Computed values

Calculations on La4AlSn3 in Pmm2, #25 with r2SCAN yield a maximum sphere-projected spin moment of 0.18 Bohr magnetons.
With r2SCAN, we obtain for Ti9NbZn2 in P4/mmm a maximum sphere-projected spin moment of 0.83 Bohr magnetons and an energy of the most stable non-altermagnetic spin configuration with respect to the most stable altermagnetic one of -8.9 meV per magnetic atom.
Calculations on Zr2FeIr3 in R-3m, #166 with r2SCAN yield a maximum sphere-projected spin moment of 2.91 Bohr magnetons.
Calculations on CoFeP4O12 in C2/c, #15 with r2SCAN+U yield a maximum sphere-projected spin moment of 3.48 Bohr magnetons and an energy of the most stable non-altermagnetic spin configuration with respect to the most stable altermagnetic one of -1.7 meV per magnetic atom.
With r2SCAN+rVV10, we obtain for Ag2RuCl6 in P-1, #2 a maximum sphere-projected spin moment of 1.19 Bohr magnetons.
With r2SCAN, we obtain for Gd4Au2O9 in Pbcn, #60 a maximum sphere-projected spin moment of 6.86 Bohr magnetons and an energy of the most stable non-altermagnetic spin configuration with respect to the most stable altermagnetic one of -0.5 meV per magnetic atom.
With r2SCAN, we obtain for K2Cu3US5 in Cmcm, #63 a maximum sphere-projected spin moment of 1.53 Bohr magnetons and an energy of the most stable non-altermagnetic spin configuration with respect to the most stable altermagnetic one of -1.6 meV per magnetic atom.
Calculations on HfFe4Si2 in Pnnm, #58 with r2SCAN yield a maximum sphere-projected spin moment of 2.34 Bohr magnetons and an energy of the most stable non-altermagnetic spin configuration with respect to the most stable altermagnetic one of -97 meV per magnetic atom.
With r2SCAN+U, we obtain for cobalt(III) phosphate in Pna21, #33 a maximum sphere-projected spin moment of 2.90 Bohr magnetons, a splitting between spin-up and spin-down bands averaged over the top 1 eV of filled states of 0.014 eV, an average spin splitting within 1 eV above the conduction band minimum of 0.003 eV and an energy of the most stable non-altermagnetic spin configuration with respect to the most stable altermagnetic one of 5.8 meV per magnetic atom. When CoPO4 (Pnma) is measured, the ordered moment is 3.1 μB (for Co, neutron powder diffraction).
With r2SCAN, we obtain for Zr4MoCu3 in P4/mmm, #123 a maximum sphere-projected spin moment of 0.43 Bohr magnetons.
Calculations on MnBrCl in C2/m, #12 with r2SCAN+U+rVV10 yield a maximum sphere-projected spin moment of 4.50 Bohr magnetons.
Calculations on MnFeTi(PO4)3 in R3c, #161 with r2SCAN+U yield a maximum sphere-projected spin moment of 4.33 Bohr magnetons, a splitting between spin-up and spin-down bands averaged over the top 1 eV of filled states of 0.009 eV, an average spin splitting within 1 eV above the conduction band minimum of 0.004 eV and an energy of the most stable non-altermagnetic spin configuration with respect to the most stable altermagnetic one of 2.5 meV per magnetic atom.
Calculations on WFe4Ge in Imma, #74 with r2SCAN yield a maximum sphere-projected spin moment of 2.61 Bohr magnetons and an energy of the most stable non-altermagnetic spin configuration with respect to the most stable altermagnetic one of -140 meV per magnetic atom.
With r2SCAN+U, we obtain for K2WF6 in C2/m, #12 a maximum sphere-projected spin moment of 0.92 Bohr magnetons.
With r2SCAN, we obtain for Sr2Mn2Si2C in C2/m, #12 a maximum sphere-projected spin moment of 2.65 Bohr magnetons.
With r2SCAN+U+rVV10, we obtain for Tl2AgMnCl5 in Cmc21, #36 a maximum sphere-projected spin moment of 4.51 Bohr magnetons and an energy of the most stable non-altermagnetic spin configuration with respect to the most stable altermagnetic one of -0.3 meV per magnetic atom.
Calculations on Co(C2H8N2)(C2O4) in P-1, #2 with r2SCAN+rVV10 yield a maximum sphere-projected spin moment of 2.58 Bohr magnetons.
Calculations on MnCoRhGa in F-43m, #216 with r2SCAN yield a maximum sphere-projected spin moment of 3.59 Bohr magnetons.
Calculations on Zr2TiIn in C2/m with r2SCAN yield a maximum sphere-projected spin moment of 1.28 Bohr magnetons.
Calculations on K2YPuTe4 in P2/m, #10 with r2SCAN+rVV10 yield a maximum sphere-projected spin moment of 4.96 Bohr magnetons.
Calculations on CrRhPt in I4mm, #107 with r2SCAN yield a maximum sphere-projected spin moment of 2.61 Bohr magnetons.
Calculations on Cs2PbMnF6 in Fm-3m, #225 with r2SCAN+U yield a maximum sphere-projected spin moment of 4.26 Bohr magnetons.
With r2SCAN, we obtain for Y3FeSe in P21/m, #11 a maximum sphere-projected spin moment of 2.53 Bohr magnetons.
Calculations on FeCoAs6 in C2/m, #12 with r2SCAN yield a maximum sphere-projected spin moment of 1.20 Bohr magnetons and an energy of the most stable non-altermagnetic spin configuration with respect to the most stable altermagnetic one of -1.1 meV per magnetic atom.
Calculations on Ni3Pa2O8 in C2/m, #12 with r2SCAN+U yield a maximum sphere-projected spin moment of 1.70 Bohr magnetons.
Calculations on Sr5GaSi2 in I4/mcm, #140 with r2SCAN yield a maximum sphere-projected spin moment of 0.44 Bohr magnetons.
Calculations on CaLaAgFeO6 in Pc with r2SCAN+U yield a maximum sphere-projected spin moment of 3.15 Bohr magnetons and an energy of the most stable non-altermagnetic spin configuration with respect to the most stable altermagnetic one of -1.5 meV per magnetic atom.
Calculations on MnFePt2 in Cmmm, #65 with r2SCAN yield a maximum sphere-projected spin moment of 3.98 Bohr magnetons.
With r2SCAN, we obtain for ZrCo2Ga3 in P6/mmm, #191 a maximum sphere-projected spin moment of 0.71 Bohr magnetons.
Calculations on Ti2Fe2Cu2GaAl in P-4m2, #115 with r2SCAN yield a maximum sphere-projected spin moment of 1.93 Bohr magnetons and an energy of the most stable non-altermagnetic spin configuration with respect to the most stable altermagnetic one of -1.3 meV per magnetic atom.
With r2SCAN+rVV10, we obtain for CsYbCoS3 in Cmcm, #63 a maximum sphere-projected spin moment of 2.27 Bohr magnetons and an energy of the most stable non-altermagnetic spin configuration with respect to the most stable altermagnetic one of -13 meV per magnetic atom.
With r2SCAN, we obtain for TiVCu4In2 in P4/mmm a maximum sphere-projected spin moment of 2.37 Bohr magnetons.